Formula	Space group	Case	Method	Remark	Highest phonon wavenumber at q = 0 (without LO–TO splitting) [cm⁻¹]	expt.
PtFeNiAl	#216	-	PET-OMat-S (machine-learned potential)	without LO-TO splitting	285	-
CoSe	#194	at 3 gigapascals	PET-OMat-S (machine-learned potential)	without LO-TO splitting	236	-
SiGe	#186	-	PBE	without LO-TO splitting	470	Si0.5Ge0.5 (diamond-type random alloy, Fd-3m): highest zone-centre phonon 490 cm⁻¹ (film, 300 K, Raman scattering)
MgZnW2O6	#146	-	PET-OMAD-S (machine-learned potential)	without LO-TO splitting	734	-
ScNbMo2Fe2	#44	-	PBE	without LO-TO splitting	349	-
1T-NbSe2	#164	(0001) in-plane biaxial strain of -1%	rev-vdW-DF2	without LO-TO splitting	305	-
In5AlP3As3	P3m1	-	PET-OMAD-S (machine-learned potential)	without LO-TO splitting	353	-
WMoS2Se2	-	two-dimensional (2D) nanosheet	PBEsol	without LO-TO splitting	411	-
GeSi5N8	#6	-	PBEsol	without LO-TO splitting	1031	-
NaAgIBr	#160	-	PBE	doubtful; without LO-TO splitting	182	-
NbAl	P-6m2	-	PET-OMat-S (machine-learned potential)	without LO-TO splitting	367	-
WMoIrPt	#25	-	SevenNet-0 (machine-learned potential)	without LO-TO splitting	158	-
SrCaRu2O6	#121	-	MACE-MPA-0 (machine-learned potential)	without LO-TO splitting	620	-
anti-NiAs-type NbN	-	uniaxial strain ε = +1% along [0001]	PET-OMAD-S (machine-learned potential)	without LO-TO splitting	649	-
RbCdBr3	#221	-	PBE+D3(BJ)	without LO-TO splitting	162	-
In2PAs	R3m	-	r²SCAN	without LO-TO splitting	307	-
InGaCdO4	R3m	-	CHGNet 0.3.0 (machine-learned potential)	without LO-TO splitting	535	-
Rb4SnS4	#215	-	LDA	without LO-TO splitting	332	-
Na2SrPbS4	#121	-	PET-MAD-S 1.6 (machine-learned potential)	without LO-TO splitting	306	-
GeSnSe4	-	sheet	PBEsol	without LO-TO splitting	284	-
AlBNP	#187	(0001) in-plane biaxial strain of -0.8%	PBE+D3(BJ)	without LO-TO splitting	1052	-
Sn3C2Ge	P63mc	-	PET-OMat-S (machine-learned potential)	without LO-TO splitting	532	-
NiHg	Pm-3m	-	PBEsol	without LO-TO splitting	185	-
Co3PtNi3	#160	-	PET-OMat-S (machine-learned potential)	without LO-TO splitting	275	-
Ba2SrTi3O9	Amm2	-	rigid-ion Morse (force field)	doubtful; without LO-TO splitting	694	-
Ti3WSi8	Cm	-	PET-OMat-S (machine-learned potential)	without LO-TO splitting	441	-
alpha-AlH3	-	(0001) in-plane biaxial strain of -2.4%	PBE	without LO-TO splitting	1974	-
CuPt-ordered InAlP2	#160	at 2 gigapascals	PBEsol	without LO-TO splitting	431	-
YHfFe4	#216	-	PET-OMat-S (machine-learned potential)	without LO-TO splitting	299	-
Ba2SrSn3O9	#123	-	PBE	without LO-TO splitting	721	-
CrCl3	-	two-dimensional (2D) nanosheet, isotropic in-plane strain of +2%	MACE-MPA-0 (machine-learned potential)	without LO-TO splitting	340	-
Sr4Sb2O	#139	using the Sr4As2O cell parameters	PBE	without LO-TO splitting	338	-